DFT results

Formula	Space group	Theory	Remark	Result	experiment
orthorhombic Cs2CoO3	I212121	r2SCAN+U	-	density 3.95 g/cm³	-
MgZrF6	Fm-3m	HSE	-	theoretical least direct gap 9.18 eV	-
cubic Sr2FeSiO6	Fm-3m	PBE+U	-	magnetic moment 0.60 μB per atom	-
tetragonal ordered Mg0.5Zn0.5O	I41/amd	GGA-PBE	-	magnetic moment 0.00 μB per atom	-
tetragonal SmCuP2	I4/mmm	GGA-PBE	-	density 6.46 g/cm³; energy above competing phases 32 meV/atom; states at Fermi level 0.21 per eV per atom	-
rhombohedral BiI3	R-3	r2SCAN+rVV10	-	volume 42.9 Å³ per atom	volume 42.23 Å³/atom (diffraction)
orthorhombic Ca2PF	Pmmn	r²SCAN	-	formation energy -2.41 eV per atom	-
cubic thallium hexachloroplatinate	Fm-3m	GGA-PBE	-	volume 28.4 Å³ per atom	volume 25.79 Å³/atom (diffraction)
chalcopyrite In0.5Al0.5As	-	HSE	-	theoretical least direct gap 1.64 eV	-
monoclinic GeAsH3Br4	P21	r2SCAN+D4	-	theoretical band gap 3.39 eV	-
hexagonal LiBe3AlO5	P63mc	r²SCAN	-	formation energy -2.96 eV per atom	-
LiAuF6	R-3c	r²SCAN	-	volume 12.6 Å³ per atom	-
orthorhombic AgNiF3	Cmmm	r2SCAN+U	-	largest atomic moment 1.74 μB; magnetisation 0.00 T; lead of parallel spins over the best other order -13 meV per magnetic atom	-
orthorhombic RbAg2NbS4	Ama2	r2SCAN+rVV10	-	formation energy -0.86 eV per atom	-
rhombohedral Hg2S2O6	R-3	r²SCAN	-	volume 19.1 Å³ per atom	-
tetragonal Y2Mg3Rh8Bi3	P4/mmm	r²SCAN	-	formation energy -0.50 eV per atom	-
Sm2MgS4	Fd-3m	GGA-PBE	4f levels left out	theoretical band gap 1.57 eV	-
hexagonal Ti6Ga2B	P-62m	r²SCAN	-	density 5.30 g/cm³; energy above competing phases 18 meV/atom; cohesive energy 4.93 eV/atom; states at Fermi level 0.89 per eV per atom	-
hexagonal sodium carbonate	P63/mcm	GGA-PBE	-	density 2.59 g/cm³; energy above competing phases 17 meV/atom; cohesive energy 4.95 eV/atom	Na2CO3 (C2/m): density 2532 kg/m³ (293 K), cohesive energy 2809.5 kJ/mol (298 K)
tetragonal ScTiBeSi2	P4/mbm	r²SCAN	-	bulk modulus 121 GPa	-
triclinic Ca2MnO2(OH)3	P-1	r2SCAN+U+rVV10	-	magnetic moment 0.00 μB per atom	-
hexagonal LiWN2	P63/mmc	r²SCAN	-	largest atomic moment 0.16 μB; magnetisation 0.15 T; size of the spin polarisation at Fermi level 51 %; lead of parallel spins over the best other order 8 meV per magnetic atom	-
rhombohedral KYb(CO3)2	R-3	r²SCAN	the magnetic order is undecided	magnetic moment 0.10 μB per atom	-
rhombohedral TiVO3	R-3	r2SCAN+rVV10	-	volume 10.2 Å³ per atom	-